DFT results

Q: What does MS2 give for NaAlS<sub>2</sub> in R3m, no. 160?
A: The hole effective mass m<sub>h</sub>* harmonically averaged over directions is 0.799 m0.

Q: What does GGA-PBEsol give for MoCu<sub>2</sub> in Fd-3m, no. 227?
A: The ρ(300 K) is 25 uOhm cm.

Q: What does GGA-PBEsol give for cubic Hf3N4 in I-43d (+3% uniaxial strain along [110], other dimensions held) (remark: doubtful)?
A: The mean electronic dielectric constant ε<sub>∞</sub> is 11.52 and the direction-averaged n(0) is 3.395.

Q: What does GGA-PBEsol give for In<sub>3</sub>GaAs<sub>3</sub>Sb in R3m, no. 160?
A: The calculated band gap E<sub>g</sub> is 0.0 eV.

Q: What does PET-OMat-S (machine-learned potential) give for In<sub>5</sub>GaN<sub>4</sub>As<sub>2</sub> in P1, no. 1?
A: The shear modulus (VRH average) is 35.72 GPa, the Young's modulus (Voigt–Reuss–Hill average) is 94.46 GPa, the maximum zone-centre vibrational frequency of the computational cell is 516.5 cm^-1, the E<sub>mix</sub> (ref. In<sub>3</sub>N<sub>2</sub>As and Ga<sub>3</sub>N<sub>2</sub>As, both Imm2) is 11.98 meV/atom, the Poisson's ratio (Hill) is 0.322 and the theoretical Vickers hardness (H<sub>v</sub>, empirical model) is 5.394 GPa.

Q: What does HSE give for CaZrIr<sub>2</sub> in P4/mmm, no. 123 (remark: doubtful: it includes the strain energy of another functional's geometry)?
A: The ΔH<sub>f</sub> is -0.7 eV per atom.

Task: estimate the TM result for CsCl-type FeSi ((110) plane strained biaxially by +2%).
Answer: energy difference ΔE with respect to the unstrained lattice 10.97 meV/atom and average in-plane stress (tensile positive) 8.371 GPa

Q: What does r²SCAN+rVV10 give for CrCu2Pd in P4/mmm (on the lattice of CrPt2Pd)?
A: The density of electronic states g(E) within roughly 0.2 eV on either side of the Fermi level is 0.479 states/eV per atom, the mean carrier speed at the Fermi energy is 4.629 10⁵ m/s, the spin polarisation near the Fermi level is 56.91 % and the maximum local spin moment is 3.765 Bohr magnetons.

Task: estimate the GGA-PBEsol result for MgHfPtZn in F-43m (at 15 GPa) (remark: without LO-TO splitting).
Answer: top zone-centre optical mode 316 cm^-1

Task: estimate the PBE0 result for zinc blende GaN in F-43m, no. 216.
Answer: calculated band gap E<sub>g</sub> 3.7 eV
In experiments on GaN (F-43m), the band gap is 3.28 eV.

Task: estimate the r²SCAN+rVV10 result for CdZn<sub>4</sub>Te<sub>5</sub> in P3m1, no. 156 ((0001) plane strained biaxially by +2%).
Answer: energy difference ΔE with respect to the unstrained lattice 7.013 meV/atom and average in-plane stress (tensile positive) 1.856 GPa

Task: estimate the GGA-PBEsol result for K<sub>2</sub>Na<sub>2</sub>SSe in P4mm, no. 99.
Answer: lowest zone-center optical phonon frequency (negative if imaginary) 79.20 cm^-1, mean electronic dielectric constant ε<sub>∞</sub> 3.790, onset of the high-absorption region (α ≥ 10/μm) 3.375 eV, R at 589 nm 15.14 %, refractive index n (λ = 589 nm) 2.274 and 589 nm extinction coefficient 0.005